DFT results

Experiment gives Nb2O5 (C2/c) a volume of 11.91 Å³/atom (diffraction). We ran BLYP on B-Nb2O5 and found that its mean atomic volume is 12.9 Å³/atom.
We ran DFT (PBEsol) on In2Ga4ScAlS12 (P1) and found that its mean atomic volume is 20.3 Å³/atom.
We ran CHGNet 0.3.0 (machine-learned potential) on NiPdSi2 (No. 4) (at 12 GPa) and found that its mean atomic volume is 12.3 Å³/atom.
When Sn2GeSi7 (No. 160) (-1.5% biaxial strain in the (0001) plane) is calculated with GFN1-xTB (tight binding), the mean atomic volume is 23.6 Å³/atom.
We ran rev-vdW-DF2 on SbOCl3 (No. 136) (at 1.5 GPa) and found that its mean atomic volume is 21.4 Å³/atom.
We ran DFT (PBE) on GeSi3 (No. 166) and found that its mean atomic volume is 21.2 Å³/atom.
We ran DFT-LDA on Ni3Cu3Si2 (Pmm2) and found that its mean atomic volume is 10.6 Å³/atom.
Experiment gives Mg2Sn (Fm-3m) a volume of 25.80 Å³/atom (diffraction). When antifluorite Mg2Sn is calculated with vdW-DF-C09, the mean atomic volume is 25.8 Å³/atom.
When Al2GaP3 (No. 44) is calculated with DFT (PBE), the mean atomic volume is 21.0 Å³/atom.
When Ba2HfTaO6 (No. 123) (-1.2% uniaxial strain along [001]) is calculated with DFT (PBE), the mean atomic volume is 14.4 Å³/atom.
We ran PET-OMat-S (machine-learned potential) on Fe3CoB4 (No. 44) and found that its mean atomic volume is 7.9 Å³/atom.
We ran PET-OMat-S (machine-learned potential) on Ni4GeSi (P-6m2) (at 9 GPa) and found that its mean atomic volume is 10.9 Å³/atom.